With SevenNet-l3i5 (machine-learned potential), we obtain for 15R-SiC (R3m) (ε_[11-20] = +0.8%, uniaxial) (remark: without LO-TO splitting) a top zone-centre optical mode of 896 cm^-1. Experimentally, unstrained SiC (15R, R3m) has a highest zone-centre phonon of 965 cm⁻¹ (Raman).
Calculations on GaIn4N5 (I-4m2) (on the lattice of ScIn4N5) with HSE06 hybrid DFT yield a calculated minimum direct band gap of 0.624 eV. In the lab, Ga0.2In0.8N (alloy, P63mc) shows a band gap of 0.98 eV (film, 10 K, photoluminescence).
Calculations on BaPtSe6 (P-1) with evGW@r²SCAN yield a calculated band gap of 2.2 eV.
Calculations on Ta2NbWRu2 (Cmmm) with HSEsol (remark: without LO-TO splitting) yield a top zone-centre optical mode of 250 cm^-1.
With r2SCAN meta-GGA, we obtain for ScHfB4 (Immm) an electronic DOS in a window of about ±0.2 eV centered on the Fermi energy of 0.185 states/eV per atom, an isotropically averaged Drude plasma energy of 5.450 eV and a directionally averaged resistivity–mean free path product of 12.94 10⁻¹⁶ Ω m².
With PET-OMat-S (machine-learned potential), we obtain for SrCaSb4 (P-1) (+0.5% biaxial strain in the (001) plane) a lowest zone-center optical phonon frequency (negative if imaginary) of 34.81 cm^-1.
Calculations on NbRhGe (F-43m) with RS-DDH yield a calculated band gap of 0.9 eV.
Calculations on ordered BaIn0.5Ga1.5 (Cm) with rev-vdW-DF2 (remark: doubtful: it includes the strain energy of another functional's geometry) yield an E_f of -0.5 eV atom⁻¹.